When the titanium tantalum silicide TiTa2Si2 (P4/mbm, tetragonal) is calculated with DFT-r2SCAN, the volume per atom is 15 A^3/atom.
When zinc-blende GaN (-0.8% uniaxial strain along [110]) is calculated with GFN1-xTB (tight binding), the energy relative to the unstrained structure is 0.382 meV per atom and the axial stress under uniaxial loading (tensile positive) is -1.167 GPa.
We ran rMS-RPBEl on Ti9Al3C2N (P-3m1) (-1.2% biaxial strain in the (10-10) plane) and found that its near-Fermi-level density of states (DOS, window half-width ≈ 0.4 eV) is 0.744 states/eV per atom.
When BaScB2O6 (R-3, rhombohedral) (+2% uniaxial strain along [1-100], other dimensions held) is calculated with DFT-r2SCAN, the average nearest-neighbor distance is 1.597 angstrom and the distance from barium to the furthest atom in its first coordination sphere is 3.455 angstrom.
We ran PET-OMat-S (machine-learned potential) on Zr2HgGa intermetallic (P4/mmm, tetragonal) and found that its volume per atom is 20 A^3/atom.
When the chromium germanide Cr7Ge (Pm-3, cubic) is calculated with DFT (LDA), the formation energy per atom is 0.0 eV/atom.
We ran r²SCAN-L on inverse perovskite Sc3InN (+2.4% biaxial strain in the (111) plane, other dimensions held) and found that its near-Fermi-level density of states (DOS, window half-width ≈ 0.2 eV) is 0.539 states/eV per atom, its energy relative to the unstrained structure is 15.66 meV per atom and its average in-plane stress (σ_xx + σ_yy)/2 (tensile > 0) is 6.083 GPa.
When the tantalum chromium boride TaCr2B4 (Immm, orthorhombic) is calculated with MACE-MPA-0 (machine-learned potential), the volume per atom is 9 A^3/atom.
When zinc-blende ZnPo is calculated with DFT-r2SCAN, the lattice constant a is 6.326 angstrom, the crystallographic density D_x is 7.199 g/cm3, the average nearest-neighbor distance is 2.739 angstrom and the shortest interatomic distance involving Zn is 2.739 angstrom. Measurements on it find a = 6.309 Å (X-ray powder diffraction) and a density of 7.2 g/cm³ (sphalerite).
When Ni3ZnO7 (R-3) (+2% biaxial strain in the (0001) plane, other dimensions held) is calculated with DFT-PBEsol (remark: doubtful), the directionally averaged hole effective mass (harmonic mean) is 5.332 m_0.
We ran PET-MAD-S 1.6 (machine-learned potential) on the beryllium silver lead telluride BeAg2PbTe4 (Ama2, orthorhombic) and found that its lowest ω_opt(Γ) (< 0 if imaginary) is 27.34 cm^-1.
When SnCdGe2As4 (P1, triclinic) is calculated with DFT-PBEsol, the calculated VBM–CBM gap is 0.0 eV.